Task: estimate the DFT-LDA result for the (001) surface of MgRh4Se8 (F-43m) (15.6 Å film) (remark: doubtful: it includes the strain energy of another functional's geometry).
Answer: surface energy σ 0.5 J/m^2

Task: estimate the DFT (PBEsol) result for AuVTi2 (Ama2).
Answer: mean density of states in a window of roughly ±0.4 eV centred on E_F 0.958 states/eV per atom

Q: What does hybrid DFT (HSE06) give for the (001) surface of Ta5W6Mo (Immm) (6.8 Å film)?
A: The mean density of states in a window of roughly ±0.2 eV centred on E_F is 0.756 states/eV per atom.

Task: estimate the hybrid DFT (HSE06) result for a neutral scandium-site vacancy (site 2 of 3) in BiInSc4O (P2_1/m) (28-atom supercell, referenced to the pure elements) (remark: doubtful: it includes the strain energy of another functional's geometry).
Answer: ΔE_f 0.8 eV

Q: What does hybrid DFT (HSE06) give for a nickel-for-gold substitution in AuSb2S2 (P-1) (1-in-6 replacement) (remark: doubtful: it includes the strain energy of another functional's geometry)?
A: The substitutional energy is -0.4 eV.

Task: estimate the hybrid DFT (HSE06) result for the (10-10) facet of Ag7Au2 (P-62m) (6.9 Å slab) (remark: doubtful: it includes the strain energy of another functional's geometry).
Answer: surface energy σ 0.8 J/m^2

Task: estimate the hybrid DFT (HSE06) result for the (010) facet of NiNbGe (Pnma) (3.7 Å slab).
Answer: mean density of states in a window of roughly ±0.2 eV centred on E_F 0.387 states/eV per atom

Task: estimate the hybrid DFT (HSE06) result for the (11-20) facet of CoIrSrO6 (P312) (10.1 Å slab) (remark: doubtful: the run may have ended in a false, metastable or unconverged electronic or spin state).
Answer: net spin moment 0.2 Bohr magnetons per atom

Q: What does DFT (r2SCAN) give for the (110) facet of Fe4TaHf3 (P4/mmm) (4.3 Å slab)?
A: The net spin moment is 0.5 Bohr magnetons per atom.

Q: What does DFT (r2SCAN) give for neutral tin on the zinc site (site 1 of 3) in Sn3AlZn4Ba2 (P-4m2) (30 atoms/cell)?
A: The average outward breathing displacement of the defect's nearest neighbours is 0.135 Å and the maximum change in position of a host atom is 0.141 Å.

Task: estimate the rev-vdW-DF2 result for the (110) facet of PtRh (I4_1/amd) (8.2 Å slab) (remark: doubtful: it includes the strain energy of another functional's geometry).
Answer: surface energy σ 2.6 J/m^2

Q: What does DFT (r2SCAN) give for a neutral vanadium-site vacancy in Ru4VNb3 (P4/mmm) (32 atoms/cell)?
A: The average outward breathing displacement of the defect's nearest neighbours is -0.007 Å and the maximum change in position of a host atom is 0.324 Å.

Q: What does DFT (r2SCAN) give for a neutral germanium-site vacancy (site 5 of 8) in SnGe8C (Cm) (30 atoms/cell) (remark: doubtful: a label or description may not fit the structure that was computed)?
A: The average outward breathing displacement of the defect's nearest neighbours is -0.598 Å.

Task: estimate the mBJ result for Nb2ScYO8 (P2).
Answer: hole effective mass m_h* harmonically averaged over directions 2.232 mₑ

Task: estimate the DFT (r2SCAN) result for the (010) facet of V2Ga2O7 (C2/m) (8.5 Å slab).
Answer: surface energy σ 1.0 J/m^2

Task: estimate the hybrid DFT (HSE06) result for Cr4AgZnTe4Se4 (Imm2) (remark: doubtful: it includes the strain energy of another functional's geometry).
Answer: ΔE_mix vs. F-43m Cr4AgZnTe8 and F-43m Cr4AgZnSe8 18.62 meV per atom

Q: What does optB86b-vdW give for neutral cadmium on the tellurium site (next to 6 Pb) in CdPb5Se3Te3 (P1) (24-atom supercell, referenced to the pure elements) (remark: doubtful: it includes the strain energy of another functional's geometry)?
A: The ΔE_f is 2.0 eV.

Task: estimate the hybrid DFT (HSE06) result for a neutral Hf-on-Ni antisite (7-fold site) in HfNiSi (R-3m) (36-atom cell, from the pure elements) (remark: doubtful: it includes the strain energy of another functional's geometry).
Answer: ΔE_f 6.1 eV

Q: What does DFT-LDA give for a bismuth-for-copper substitution in güggenite (Cu2MgO3) (6.25% Bi doping)?
A: The mean density of states in a window of roughly ±0.4 eV centred on E_F is 0.408 states/eV per atom.

Task: estimate the hybrid DFT (HSE06) result for FrLuS2 (P63/mmc).
Answer: enthalpy of formation -1.9 eV atom⁻¹

Q: What does DFT (r2SCAN) give for a neutral As vacancy (site 4 of 4) in InGa4NAs4 (Cm) (30-atom cell) (remark: doubtful: the moment doesn't fit the electron count, so bands are partly filled on this k-mesh)?
A: The cell spin magnetic moment is 0.852 Bohr magnetons and the largest atomic spin magnetic moment is 0.052 Bohr magnetons.

Q: What does PBEsol+D3(BJ) give for the (010) facet of Ge3Se4 (C2/m) (3.7 Å slab)?
A: The theoretical E_g is 0.0 eV.

Q: What does HISS give for the (111) facet of CrSc2H6 (Fm-3m) (15.0 Å slab)?
A: The theoretical E_g is 1.9 eV.

As measured, undoped Sb2SeTe2 (R-3m) has a band gap of 0.34 eV (296 K, optical transmission).
Q: What does rVV10 give for Lu substituting for Sb in tetradymite-type Sb2SeTe2 (R-3m) (1 in 14) (remark: doubtful)?
A: The theoretical maximum bandgap in the neighbourhood of the Fermi energy is 0.233 eV and the theoretical gap between the highest occupied and lowest unoccupied levels is 0.233 eV.